Ca3BN3 [No. 123], (001) in-plane biaxial strain of -1.2%
functional: PBEsol
unit-cell parameter a: 3.477 angstrom
unit cell dimension c: 8.126 angstrom
calculated density: 2.926 g/cm3
mean distance to the closest neighbouring atom: 1.894 angstrom
shortest N–neighbor distance in the first coordination shell: 1.352 angstrom
first-shell N bond distance (max.): 2.458 angstrom
lab value: unstrained Ca3BN3 (P4/mmm): a = 3.549, c = 8.214 Å (diffraction)

Mg3HgSe4 [No. 215]
functional: PBEsol
unit-cell parameter a: 5.985 angstrom
calculated density: 4.564 g/cm3
mean distance to the closest neighbouring atom: 2.581 angstrom